Calculated properties

PBE run on Sr2GaPb (Amm2) finished: calculated band gap = 0.0 eV
HSE06+D3 run on CuAlBr4 (#112) finished: calculated band gap = 4.0 eV [experiment: optical gap = 4.39 eV (powder, diffuse reflectance onset)]
r2SCAN+rVV10 run on Cs6OSe2 (#225) finished: calculated band gap = 2.4 eV
HSE06 run on AgAu3O6 (#7) finished: calculated band gap = 1.9 eV
HSE06 run on CaMn2Bi2 (#164) finished: calculated band gap = 0.9 eV
HSE06 run on LaBiO2Te (Cmcm) finished: calculated band gap = 1.6 eV
PBEsol run on Zr3P2Te (#194) finished: calculated band gap = 0.0 eV
r2SCAN+rVV10 run on Sc2GeTe (#187) finished: calculated band gap = 0.0 eV
r2SCAN run on V4WO13 (Pm) finished: calculated band gap = 1.6 eV
r2SCAN+rVV10 run on Li5InS2 (#129) finished: calculated band gap = 0.0 eV
r2SCAN run on MgHg2TeO6 (#148) finished: calculated band gap = 1.1 eV
r2SCAN run on La3Pt (Cmcm) finished: calculated band gap = 0.0 eV
HSE06 run on Ba3Ho4O9 (#155) (remark: 4f levels left out) finished: calculated band gap = 4.7 eV
HSE06 run on Ca2(CN2)I2 (#12) finished: calculated band gap = 4.9 eV
HSE06 run on Ag2ScGaF12 (P-1) finished: calculated band gap = 2.5 eV
HSE06 run on BaSiN2 (#64) finished: calculated band gap = 4.1 eV [experiment: optical gap = 4.1 eV (roughly, at an unstated temperature)]
HSE06 run on KCuH2 (#15) finished: calculated band gap = 2.5 eV
DD-RSH-CAM with spin-orbit coupling run on In2GaAlP4 (#121) finished: calculated band gap = 2.2 eV [experiment: Al0.25Ga0.25In0.5P (alloy, F-43m): band gap = 2.25 eV (disordered alloy, at direct-indirect crossover composition)]
r2SCAN run on CaRhAsF (P4/nmm) finished: calculated band gap = 0.0 eV
HSE06 run on Li2PoF6 (#162) finished: calculated band gap = 6.4 eV
GW (G0W0@r2SCAN) run on KNbMoO6 (#160), start: r²SCAN finished: calculated band gap = 3.5 eV
HSE06 run on Bi4SnTe7 (#164) finished: calculated band gap = 0.8 eV
optB86b-vdW run on YSe2 (P4/nmm) finished: calculated band gap = 0.0 eV
r2SCAN+U run on Li4Co3Ti2O9 (#12) finished: calculated band gap = 2.2 eV